DFT results

[GGA-PBE] Fe2IrPd in P4/mmm, +1.6% biaxial strain in the (001) plane, other dimensions held: largest single-site spin moment (m_max) = 2.946 Bohr magnetons, mean in-plane normal stress in the tension-positive convention = 6.061 GPa
[r²SCAN] Ti8CN3 in P2/m, +4.5% uniaxial strain along [010]: cell volume per atom = 13 A^3/atom
[PBE+D3(BJ)] trigonal tellurium in P3_121, under uniaxial strain of -1% in the [11-20] direction: lowest zone-center optical phonon frequency (negative if imaginary) = 79.80 cm-1
[GGA-PBE] PdPtGe2 in Pmm2, on the lattice of PdNiGe2: theoretical bandgap = 0.0 eV
[SevenNet-l3i5 (machine-learned potential)] tetragonal Ta2O5 (tantala) in I4/mmm, under 2 GPa: cell volume per atom = 19 A^3/atom [measured: Ta2O5 (Pmmm) at ambient pressure: volume 12.73 Å³/atom (diffraction)]
[GGA-PBE] ZnIn2Te4 in I-4, +1.6% biaxial strain in the (001) plane: lattice strain Δd/d0 of the (001) planes = -1.504 %
[GGA-PBE] rhombohedral Al3Ni2 in R-3m: cell volume per atom = 14 A^3/atom
[DFT-LDA] trigonal Pb3Ge2Si in P3m1, under 0.5 GPa: theoretical bandgap = 0.0 eV
[GGA-PBE] orthorhombic ZrSi (zirconium monosilicide) in Cmmm, in the unit cell of TiSi: Debye temperature ΘD from the average sound velocity = 518.1 K
[PET-OMAD-S (machine-learned potential)] NiAs-type molybdenum mononitride: cell volume per atom = 10 A^3/atom [measured: MoN (P63mc): volume 10.01 Å³/atom (diffraction)]
[GGA-PBE] TaWCP in P3m1: cell volume per atom = 16 A^3/atom
[HSE06@PBE] rock-salt AgCl in Fm-3m, +2% biaxial strain in the (001) plane: theoretical bandgap = 2.2 eV [measured: unstrained AgCl (Fm-3m): band gap 3.2 eV (298 K)]
[rev-vdW-DF2] rhombohedral PbSiPAs in R3m, under 4 GPa: cell volume per atom = 22 A^3/atom
[HSE] orthorhombic ScPb2TaO6 in Pmm2, under biaxial strain of -1% in the (001) plane: theoretical bandgap = 3.5 eV
[r²SCAN] ZrS2 (zirconium disulfide), two-dimensional crystal: ionisation energy = 6.8 eV
[GGA-PBE] orthorhombic MnFe2Pt3Ni6 in Pmm2, [001]–[100] shear strain: +4.5%: magnetic moment = 1.2 Bohr magnetons per atom